Calculated properties

| Crystal | Space group | Case | Theory | Calculated band-gap energy [eV] | lab value |
|---|---|---|---|---|---|
| Th2N2Te | I4/mmm | - | HSE06 | 2.4 | - |
| Sc₂HgN | #194 | - | r2SCAN | 0.0 | - |
| In₂GeS | #122 | - | HSE06 | 0.6 | - |
| InAsS₃ | #36 | - | HSE06+D3 | 1.4 | - |
| antifluorite Mg₂Si | - | start: r²SCAN | GW (G₀W₀@r2SCAN) | 0.8 | band gap 0.77 eV (extrapolated to 0 K) |
| Lu3AlO6 | R-3 | - | DD-r2SCANH with spin-orbit coupling | 7.4 | - |
| Zn₂SnS₄ | #82 | - | HSE06 | 2.6 | - |
| BaCu2O2 | I41/amd | - | DD-RSH-CAM with spin-orbit coupling | 3.5 | - |
| Rb₂Sb₄S₇ | #14 | - | HSE06 | 1.9 | - |
| Mg₄TeSe₂S | #121 | - | HSE06 | 3.4 | - |
| CsAgCu2Cl4 | I222 | - | HSE06 | 3.5 | - |
| Ba₈Rh₂H | #12 | - | r2SCAN+rVV10 | 0.0 | - |
| La₂SiO₅ | #15 | - | HSE06 | 6.4 | La2SiO5 (P21/c): optical gap 4.94 eV (undoped, indirect-allowed Tauc plot, diffuse reflectance) |
| Cu2ZnSiSe2S2 | C2 | - | HSE06 | 2.0 | - |
| Y₂HfO₅ | #63 | - | DD-r2SCANH with spin-orbit coupling | 7.0 | - |
| Ba₃OTe₂ | #129 | - | HSE06 | 2.5 | - |